Computed values

crystal & space group & method & result & measured \\
\hline
SrMgSe$_2$ & R-3m & PBEsol & lowest optical phonon at the zone centre (negative if imaginary) 115.9 cm⁻¹ & - \\
cubic perovskite BaTiO$_3$ & - & PBE & density 5.919 g/cm³; mean distance to the nearest neighbour 2.182 Å; lattice constant a 4.029 Å; mean distance from the Ba site to its 12 nearest neighbours 2.849 Å & density 6 g/cm³ (cubic perovskite), a = 4.006 Å (diffraction) \\